DFT results

| formula | space group | system | experiment | functional | remark | result |
|---|---|---|---|---|---|---|
| AlSeO4F | P-1 | neutral O vacancy (site 1 of 4), 28-atom cell, from the pure elements | - | HSE06 hybrid DFT | doubtful: it includes the strain energy of another functional's geometry | ΔEf 1.02 eV |
| TaNi2Te2 | Pnma | - | volume = 19.68 Å³/atom (diffraction) | rVV10 | - | volume 20.5 Å3/atom |